With PBEsol, we obtain for Ti3Pd2PtGe2Si [Amm2] (+2% uniaxial strain along [001]) a mean atomic volume of 15.1 Å3/atom. Calculations on 1T-TaTe₂ [No. 164] with r2SCAN+rVV10 yield a mean atomic volume of 27.5 Å3/atom. Experimentally, TaTe2 (C2/m) has a volume of 26.32 Å³/atom (diffraction). With MVS, we obtain for Sr2Cu2O5 [Pbam] (+2.4% uniaxial strain along [100]) a calculated E_gap of 0.00 eV. Calculations on C₆H₃F₃ [No. 15] (at 1 GPa) with LDA yield a calculated E_gap of 4.41 eV. Calculations on Mg₂Cd₃SeTe₄ [No. 107] with PBEsol yield a density of states within about 0.2 eV of the Fermi energy of 0.282 states/eV per atom. Calculations on Ni8AgSn3 [P-6m2] with PET-OMat-S (machine-learned potential) yield a polycrystalline shear modulus in the Voigt-Reuss-Hill approximation of 32.03 GPa, an isotropic Young's modulus in the Voigt–Reuss–Hill (VRH) scheme of 89.70 GPa, an elastic constant C11 of 223.3 GPa, an elastic constant C12 of 170.5 GPa, an elastic constant C13 of 69.30 GPa and an elastic constant C33 of 286.6 GPa. Calculations on MoSeTe [No. 6] (-1% biaxial strain in the (001) plane) with r2SCAN+D3(BJ) yield a mean atomic volume of 23.1 Å3/atom. With vdW-DF-cx, we obtain for the Ir-Co compound IrCo₈ [No. 139] (at 16 GPa) a net spin moment of 1.25 Bohr magnetons per atom. Calculations on the W-Cr-Mo compound WCr₄Mo₂ [No. 166] with MACE-MPA-0 (machine-learned potential) yield a compression modulus of 286 GPa. With SevenNet-0 (machine-learned potential), we obtain for calcium lutetium oxide (CaLu₂O₄) [No. 227] a polycrystalline longitudinal sound velocity of 5.023 km s⁻¹, a polycrystalline transverse sound velocity of 2.552 km s⁻¹ and a Debye temperature (elastic) of 344.8 K. Calculations on AgCu₂AsSe₄ [No. 121] with HSE06 yield a mean atomic volume of 23.0 Å3/atom. With PBEsol, we obtain for Fe12Co3Ni [Pm-3m] a density of states within about 0.4 eV of the Fermi energy of 0.829 states/eV per atom, a spin polarisation of the electronic states near the Fermi level of -11.66 % and a highest spin moment of any atom of 2.613 μB. Calculations on GeSe₃ [No. 11] (-1.6% biaxial strain in the (001) plane) with vdW-DF-C09 yield a density of states within about 0.2 eV of the Fermi energy of 0.098 states/eV per atom. With r2SCAN+D3(BJ), we obtain for C₅FeO₅ [No. 15] (at 1.5 GPa) a calculated E_gap of 3.77 eV. Calculations on Rb₂IrCl₂Br₄ [No. 139] (on the lattice of Cs2IrCl2Br4) with PBEsol (remark: doubtful: the smearing may have much effect on the result) yield a net spin moment of 0.10 Bohr magnetons per atom. Calculations on CaTl₂MoWO₈ [No. 160] with PET-OMAD-S (machine-learned potential) yield a mean atomic volume of 16.8 Å3/atom. Calculations on the Ta-Mn-Ni compound TaMnNi₂ [No. 123] with PET-OMat-S (machine-learned potential) yield an elastic constant C44 of 125.2 GPa, an isotropic Poisson ratio (VRH) of 0.260, a polycrystalline longitudinal sound velocity of 4.940 km s⁻¹, a polycrystalline transverse sound velocity of 2.813 km s⁻¹ and a Debye temperature (elastic) of 400.1 K. With SCC-DFTB (tight binding), we obtain for silver silicide (Ag₅Si) [No. 38] (+2% uniaxial strain along [100]) a mean atomic volume of 19.0 Å3/atom. With HSEsol, we obtain for Sr₃TiGeO₇ [No. 107] a calculated Eg (direct) of 3.890 eV and a hole effective mass (harmonic mean over directions) of 1.394 m_0. With PET-MAD-S 1.6 (machine-learned potential), we obtain for Ba2Rh2Zn [C2/c] a Debye temperature (elastic) of 178.2 K. Calculations on LuTiNO₂ [No. 74] with B1WC yield a calculated Eg (direct) of 1.340 eV and a median optical transition energy E_med of 6.196 eV. Calculations on CsKMoBr6 [F-43m] with LDA+U yield a density of states within about 0.2 eV of the Fermi energy of 0.522 states/eV per atom, a spin polarisation of the electronic states near the Fermi level of 99.91 % and a highest spin moment of any atom of 1.317 μB. With TM, we obtain for the Pt-Ir-Ni-Al compound PtIrNi₂Al₄ [No. 38] (remark: doubtful: it includes the strain energy of another functional's geometry) a formation enthalpy of -0.77 eV atom⁻¹. With SevenNet-0 (machine-learned potential), we obtain for the Ir-Ni compound Ir₇Ni [No. 225] a formation enthalpy of 0.04 eV atom⁻¹.